Simulation summary

At the PET-OMat-S (machine-learned potential) level, Se substituting for Br in a sheet of LiO4Br (1 in 4) shows a substitution energy E_sub of -2.9 eV. According to PET-OMat-S (machine-learned potential), a Cd-for-In substitution (CdIn) (site 1 of 2) in trigonal In2GaSb3 (space group P3m1) (1 in 8) has a substitution energy E_sub of 0.4 eV. At the SevenNet-l3i5 (machine-learned potential) level, orthorhombic IrWO5 (space group Amm2) shows a mean atomic volume of 13 Å^3/atom. At the GGA-PBEsol level, tetragonal WNb2MoO10 (space group P-4m2) shows a ρ of 5.316 g/cc, an average nearest-neighbor distance of 1.810 Å, a cell parameter a of 7.026 Å, a c of 3.958 Å and a ⟨dNN⟩ for Nb of 1.834 Å. According to PET-OMAD-S (machine-learned potential), Ti2WSi2Ge4 (space group C2) has a polycrystalline shear modulus in the Voigt-Reuss-Hill approximation of 104.4 GPa, an E_VRH of 253.3 GPa, a largest normal-mode wavenumber at the simulation cell's Brillouin-zone center of 350.9 cm⁻¹, an energy of mixing ΔE_mix (reference states: Ti2WGe6 and Ti2WSi6, both in space group C222) of 21.18 meV per atom, an isotropic Poisson ratio (VRH) of 0.214 and a longitudinal wave velocity of the polycrystalline aggregate of 6.032 km s⁻¹. At the DFT-LDA level, a 2D form of rhombohedral BiSbSe3 (space group R3m) (2 layers) (remark: doubtful) shows an electron affinity χ of 5.3 eV. At the HSE level, tetragonal Ba2ZrTiO6 (space group P4/mmm) shows a computed bandgap energy of 3.7 eV. As measured, Ba2ZrTiO6 (alloy, Pm-3m) has a band gap of 3.3 eV (diffuse reflectance). At the rVV10 level, a 2D form of monoclinic Nb2W2MoS10 (space group Cm) (2 layers) shows a cleaving energy of 0.5 J/m². At the GGA-PBEsol level, the (001) rocksalt LaSb surface (13.1 Å film) shows a vacuum work function of 3.9 eV. According to MACE-MPA-0+D3(BJ) (machine-learned potential), monoclinic Bi3AsSe6 (space group Cm) has an E_form of -0.4 eV per atom. According to GGA-PBEsol, Y3GaO6 (space group R3) has a bulk modulus K of 152 GPa. According to MACE-MPA-0 (machine-learned potential), Al4As3P (space group P-43m) has a mean atomic volume of 23 Å^3/atom. At the GGA-PBE level, a slab model of the (100) surface of NiSi (about 8 Å thick) shows a vacuum work function of 4.8 eV. At the r²SCAN level, cubic La3Ac (space group Pm-3m) shows a bulk modulus K of 23 GPa. At the GGA-PBEsol level, monoclinic SnGe2SiO8 (space group Pm) shows a computed bandgap energy of 1.7 eV. According to GGA-PBEsol, monoclinic CdTaVO6 (space group Cm) has a shortest nearest-neighbor distance of 1.671 Å.